Simulation summary

Crystal	Space group	Case	measured	Method	Remark	Result
TiSnS4	I-4	+3% uniaxial strain along [001]	-	DFT-LDA	-	mean transverse strain ε_trans -1.432 %
tetragonal zirconium dioxide	P4_2/nmc, no. 137	under biaxial strain of +3.6% in the (001) plane, other dimensions fixed	-	GGA-PBEsol	-	E_strained − E_unstrained 48.62 meV per atom; ⟨σ_∥⟩ (tension positive) 18.43 GPa
tetragonal ordered Zr0.5Ti0.5Se2	P-4m2, no. 115	at 1 GPa	-	GGA-PBEsol	-	length of lattice vector a 4.486 Å; c 6.481 Å; ρ_calc 5.794 g/cm³; average distance from each atom to its closest neighbor 2.608 Å; shortest Ti–neighbor distance in the first coordination shell 2.577 Å; maximum first-shell bond length around titanium 2.577 Å
zinc blende gallium arsenide	-	(001)-plane biaxial strain: -2.4%	-	PBE+D2	-	lowest optical phonon frequency at Γ (imaginary shown as negative) 278.4 cm-1
cubic In-Ag compound InAg3	Fm-3m, no. 225	-	-	WC	doubtful	Fermi velocity averaged over the Fermi surface 13.53 10⁵ m/s
rhombohedral ordered Cd0.5Hg0.5S	R3m, no. 160	under biaxial strain of +2.4% in the (0001) plane, other dimensions fixed	-	Stillinger-Weber (force field)	-	E_strained − E_unstrained 13.41 meV per atom; ⟨σ_∥⟩ (tension positive) 3.419 GPa
hexagonal titanium aluminum carbide (Ti3Al3C5)	P6_3/mmc, no. 194	(0001)-plane biaxial strain: +1%	-	GGA-PBEsol	-	V/N 10.7 Å³/atom
CsAuCuCl3	Ama2	-	-	GGA-PBE	-	length of lattice vector a 5.933 Å; b-axis length 14.03 Å; c 9.223 Å; ρ_calc 4.326 g/cm³; average distance from each atom to its closest neighbor 2.548 Å
monoclinic ordered In0.375Ga0.5Al0.125As	Pm, no. 6	(001)-plane biaxial strain: +1%	-	GGA-PBE	-	E_strained − E_unstrained 1.679 meV per atom; ⟨σ_∥⟩ (tension positive) 1.109 GPa
vanadium rhenium sulfide (VReS4)	-	atomically thin sheet	-	GLLB-SC	-	electron effective mass m* 0.51 m_0
cubic scandium mercury germanide (ScHgGe)	F-43m, no. 216	-	-	PET-MAD-S 1.6 (machine-learned potential)	-	formation energy from the elements -0.20 eV atom⁻¹
monoclinic CuCrOS	Pm, no. 6	[010], [100] shear strain component = +3.6%	-	GGA-PBE	-	net magnetic moment μ 0.00 Bohr magnetons per atom
HfNbSi4	Amm2	-	-	PET-OMAD-S (machine-learned potential)	-	formation energy from the elements -0.60 eV atom⁻¹
AlBSb2	-	atomically thin sheet	-	r2SCAN meta-GGA	-	computed energy gap 0.91 eV
orthorhombic Sr-Ca-Ni-Zn compound SrCaNi5Zn5	Cmm2, no. 35	-	-	MACE-MPA-0 (machine-learned potential)	-	bulk modulus B 80 GPa
Co2Ag3Ru	P2/m	-	-	DFT-LDA	-	V/N 13.8 Å³/atom
cubic ordered Cs0.5Li0.5TaO3	Fm-3m, no. 225	at 2.5 GPa	-	GGA-PBEsol	without LO-TO splitting	highest-frequency Γ mode without LO–TO splitting 894 cm-1
orthorhombic ordered W0.25Mo0.75Te2	Imm2, no. 44	at 1.5 GPa	-	optB88-vdW	-	hole effective mass (harmonic mean over directions) 1.282 m_0
cubic germania	P2_13, no. 198	-	GeO2 (P42/mnm): volume = 9.23 Å³/atom (diffraction)	CHGNet 0.3.0 (machine-learned potential)	-	V/N 16.5 Å³/atom
CaAl2ZrO6	R32	at 3 GPa	-	GGA-PBEsol	-	electron effective mass m* 1.80 m_0
rhombohedral sodium bismuth sulfide	R-3m, no. 166	-	-	r2SCAN meta-GGA	without LO-TO splitting	highest-frequency Γ mode without LO–TO splitting 258 cm-1
monoclinic ordered Sc0.5In0.5N	C2/m, no. 12	(001)-plane biaxial strain: -0.5%	-	DFT-LDA	-	V/N 11.6 Å³/atom
orthorhombic W-Ni-Al compound W3Ni2Al4	C222, no. 21	-	-	SCAN	-	N(E) within ~0.2 eV of E_F 0.697 states/eV per atom
cubic perovskite strontium chromite	Pm-3m, no. 221	-	-	r²SCAN+rVV10	-	V/N 11.1 Å³/atom
trigonal Hf4Mo2BN	P-3m1, no. 164	-	-	PET-OMat-S (machine-learned potential)	-	V/N 16.1 Å³/atom
YInN2	Cmmm	-	-	GGA-PBEsol	doubtful	relative permittivity ε_r (electronic contribution, averaged over directions) 9.776; polarization-averaged long-wavelength refractive index 3.127
Sc3GaN4	P4/mmm	-	-	PBE0	-	computed minimum vertical band gap 1.963 eV
orthorhombic ordered In0.5Al0.5As0.5Sb0.5	Pmm2, no. 25	-	-	HSE06 hybrid DFT	-	computed minimum vertical band gap 0.665 eV
trigonal In6P2As3Sb	P3m1, no. 156	-	-	PET-OMAD-S (machine-learned potential)	-	bulk modulus B 64 GPa
rhombohedral ordered Cd0.5Zn0.5Se0.5Te0.5	R3m, no. 160	(10-10)-plane biaxial strain: -3.6%	-	GGA-PBE	-	E_strained − E_unstrained 19.39 meV per atom; ⟨σ_∥⟩ (tension positive) -2.923 GPa
tetragonal Ru-Pt-Ni compound Ru2PtNi	P4mm, no. 99	-	-	r2SCAN meta-GGA	-	N(E) within ~0.2 eV of E_F 1.172 states/eV per atom; Fermi velocity averaged over the Fermi surface 3.929 10⁵ m/s
Ta2Nb3TiC6	Pm	-	-	GGA-PBE	doubtful: it includes the strain energy of another functional's geometry	formation energy from the elements -0.71 eV atom⁻¹